According to DFT (PBE), C1 N3 Nb1 Ta3 [Cm, #8] (pressure: 12 GPa) has an electronic density of states near the Fermi level (within about 0.2 eV) of 0.311 states/eV per atom.

At the revPBE+D3(BJ) level, Ba1 N8 Si4 Sr3 [Cm, #8] (remark: doubtful) shows a CBM effective mass of 0.45 mₑ.

At the revPBE level, Au1 Zn2 [Fm-3m, #225] shows an electronic density of states near the Fermi level (within about 0.2 eV) of 0.357 states/eV per atom and an average vF of 11.44 10⁵ m/s.

According to DFT (PBEsol), Ga6 N5 P1 [Cm, #8] ((001)-plane biaxial strain: +4.5%) has a strain energy of 43.17 meV/atom and a mean in-plane normal stress in the tension-positive convention of 11.56 GPa.

At the DFT (r2SCAN) level, Hf1 Si4 Ti2 V1 [Pmm2, #25] shows a cell volume per atom of 15.2 Å^3/atom.

At the SevenNet-l3i5 (machine-learned potential) level, Co1 Ni2 W1 [F-43m, #216] shows a cell volume per atom of 12.0 Å^3/atom.

At the GFN1-xTB (tight binding) level, Ge1 Si7 [R3, #146] ((0001)-plane biaxial strain: -1.5%) shows a calculated band gap of 0.00 eV.

At the DFT (r2SCAN) level, C2 Nb1 Si1 [P3m1, #156] (lattice parameters set to TiSiC2 values) shows a calculated band gap of 0.00 eV.

According to DFT (PBEsol), Ge1 Mg2 O6 Sn1 [R3, #146] (remark: doubtful) has a hole effective mass mh* harmonically averaged over directions of 1.883 mₑ.

According to DFT (PBEsol), beta-FeB [Pnma] (+1.6% biaxial strain in the (001) plane) has a magnetic moment of 0.57 Bohr magnetons per atom. Experiment gives unstrained FeB (Pnma) a saturation moment per atom of 0.56 μB (extrapolated to 0 K).

According to RPBE, Hg1 S1 Se1 Zn1 [R3m, #160] has an elastic tensor component C13 of 37.17 GPa, an elastic tensor component C33 of 93.61 GPa and an elastic tensor component C44 of 16.10 GPa.

According to DFT (PBEsol), Li2 Nb1 O6 Ta1 [R3, #146] has a calculated band gap of 3.45 eV.

At the WC level, Be12 Co1 [I4/mmm, #139] ((001)-plane biaxial strain: -0.5%) shows a cell volume per atom of 7.7 Å^3/atom.

According to DFT (LDA), Ge1 In1 Na1 S4 [P6_3, #173] (pressure: 8 GPa) (remark: doubtful) has a hole effective mass mh* harmonically averaged over directions of 1.104 mₑ.

At the MACE-MPA-0 (machine-learned potential) level, O6 Ru1 Sr2 Zr1 [P4/mmm, #123] shows a cell volume per atom of 13.8 Å^3/atom.

According to hybrid DFT (HSE06), pyrite-type ZnSe2 [Pa-3] has a calculated Eg^dir of 1.885 eV.

At the DFT (PBE) level, Hf1 N2 Zr1 [P4/mmm, #123] (lattice parameters set to HfZrC2 values) shows a mean nearest-neighbour distance of 2.338 Å and an average nearest-neighbor distance at the 6-coordinate N site of 2.339 Å.

At the DFT (PBEsol) level, Co1 Ni3 Si8 [Cmmm, #65] shows a cell volume per atom of 12.8 Å^3/atom.

According to HSE06@PBE, Al1 As1 Ga2 P2 [P3m1, #156] (uniaxial [1-100] strain of -1%) has a calculated band gap of 2.04 eV.

At the r2SCAN+D3(BJ) level, Cl3 Hf1 [P6_3/mcm, #193] (pressure: 1 GPa) shows an a of 6.170 Å, a unit-cell edge length c of 5.876 Å, a ρ of 4.883 g/cc, a mean nearest-neighbour distance of 2.504 Å, a minimum first-shell coordination distance d_min of Cl of 2.504 Å and a maximum distance from Cl to its first-shell neighbors of 2.504 Å.

At the SevenNet-0+D3(BJ) (machine-learned potential) level, Al1 In1 O3 [R32, #155] (R32-ordered, unlike-pair fraction 88%) shows a ΔHf of -2.29 eV/atom.

At the GW (G0W0@PBE) level, Al4 As3 P1 [Pmm2, #25] ((001)-plane biaxial strain: +1%) shows a calculated band gap of 1.94 eV.

According to GFN1-xTB (tight binding), B1 P1 [P-6m2, #187] has a cell volume per atom of 15.9 Å^3/atom. Experiment gives B1 P1 (F-43m) a volume of 11.68 Å³/atom (diffraction).

According to GFN1-xTB (tight binding), SiSn [C2/c] (+0.5% biaxial strain in the (001) plane) has a cell volume per atom of 26.8 Å^3/atom.

At the PET-OMat-S (machine-learned potential) level, Mo1 Si1 W1 [P3m1, #156] shows a cell volume per atom of 15.2 Å^3/atom.

At the DFT (PBE) level, As1 Fe6 Ge1 [R-3m, #166] shows a magnetic moment of 1.36 Bohr magnetons per atom.

According to revPBE+D3(BJ), Al2AsSb [R3m] (+1.6% biaxial strain in the (10-10) plane) has a cell volume per atom of 25.8 Å^3/atom.

According to DFT (r2SCAN), Li1 Ni1 O4 Ru1 [P2_1, #4] has a highest spin moment of any atom of 1.850 Bohr magnetons.

At the MACE-MPA-0 (machine-learned potential) level, Ag3 Cu3 Sn2 [P4mm, #99] ((001)-plane biaxial strain: -4.5%) shows a strain energy of 9.488 meV/atom and a mean in-plane normal stress in the tension-positive convention of -1.628 GPa.

At the DFT (PBE) level, Cd1 O2 Zn1 [P3m1, #156] (lattice parameters set to MgZnO2 values) (remark: doubtful: so small a gap may close between the k-points) shows a calculated band gap of 0.09 eV.

According to DFT (r2SCAN), Si11 Sn1 [P3m1, #156] ((0001)-plane biaxial strain: -2.25%) has an out-of-plane strain normal to (0001) of 0.786 %.

According to hybrid DFT (HSE06), Hf1 Se8 Si2 Sn1 [Pmmm, #47] has a calculated band gap of 0.00 eV.